DFT results

[r²SCAN] Sc₇Pd₃H₈ (space group P4/mmm): cell volume per atom = 11.9 Å^3/atom
[r²SCAN] Pd₃Te₂ (space group P4̄2₁m): cell volume per atom = 22.4 Å^3/atom
[r²SCAN] V₂Mo₅N₈ (space group P6₃/mcm), no spin: cell volume per atom = 9.9 Å^3/atom
[r2SCAN+rVV10] NaLi₃Sr₂S₄ (space group P3m1): cell volume per atom = 21.4 Å^3/atom
[r²SCAN] Ga6Se (space group Cmcm): cell volume per atom = 23.7 Å^3/atom
[r²SCAN] CaNiN₂ (space group P4/mmm): cell volume per atom = 14.2 Å^3/atom
[r²SCAN] Ba3MgTe4 (space group Pnma): cell volume per atom = 39.1 Å^3/atom
[r²SCAN] Mo₂CoNiPt₃ (space group Imm2): cell volume per atom = 14.2 Å^3/atom
[r²SCAN] AgScMoO5 (space group C2/c): cell volume per atom = 14.4 Å^3/atom
[r²SCAN] calcite-type strontium carbonate: cell volume per atom = 14.4 Å^3/atom; vs lab value: SrCO3 (Pnma): volume 12.84 Å³/atom (diffraction)
[r2SCAN+rVV10] V₂MoS₆ (space group P6₃/mmc): cell volume per atom = 17.7 Å^3/atom
[r2SCAN+U+rVV10] nickel(II) stannate (space group Pmn2₁): cell volume per atom = 10.9 Å^3/atom
[r²SCAN] YAl₃N₄ (space group Pmc2₁): cell volume per atom = 11.7 Å^3/atom
[r2SCAN+rVV10] InSiS (space group P3̄m1): cell volume per atom = 24.3 Å^3/atom
[r²SCAN] ScGaAl₂O₆ (space group Pna2₁): cell volume per atom = 10.3 Å^3/atom
[r²SCAN] NiIr2O6 (space group P321): cell volume per atom = 9.9 Å^3/atom
[r2SCAN+U] NiCr₃O₆ (space group P2₁): cell volume per atom = 10.1 Å^3/atom
[r²SCAN] Cu₂Ge₂O₅ (space group R3̄m): cell volume per atom = 12.8 Å^3/atom
[r2SCAN+rVV10] Y2S3 (space group P-4m2): cell volume per atom = 22.2 Å^3/atom; vs lab value: Y2S3 (P21/m): volume 23.57 Å³/atom (293 K, diffraction)
[r2SCAN+rVV10] ScNiAg3Bi3 (space group Pmm2): cell volume per atom = 22.5 Å^3/atom
[r2SCAN+U+rVV10] CuCoO₃ (space group P1̄): cell volume per atom = 9.3 Å^3/atom
[r²SCAN] Rb₂SrBeH₆ (space group Fm3̄m): cell volume per atom = 14.5 Å^3/atom
[r2SCAN+U] AlWO₄ (space group C2/m): cell volume per atom = 9.9 Å^3/atom; vs lab value: volume 9.78 Å³/atom (diffraction)
[r²SCAN] CrAgAl₂ (space group P4/mmm): cell volume per atom = 15.4 Å^3/atom
[r²SCAN] YIn₄N₅ (space group Cmc2₁): cell volume per atom = 16.1 Å^3/atom
[r²SCAN] CaVO₃F (space group C2/m): cell volume per atom = 14.1 Å^3/atom
[r2SCAN+rVV10] zirconium dicarbonate (space group Fdd2): cell volume per atom = 11.5 Å^3/atom
[r²SCAN] Mn2ZnC (space group R-3m): cell volume per atom = 11.3 Å^3/atom
[r2SCAN+rVV10] Y2ZnNiSe5 (space group Pm): cell volume per atom = 24.1 Å^3/atom
[r²SCAN] CaGa₂WTe₆ (space group P1): cell volume per atom = 32.7 Å^3/atom
[r²SCAN] V₄C₃ (space group I4/mmm): cell volume per atom = 10.0 Å^3/atom
[r²SCAN] PuCuHg (space group Imma): cell volume per atom = 20.4 Å^3/atom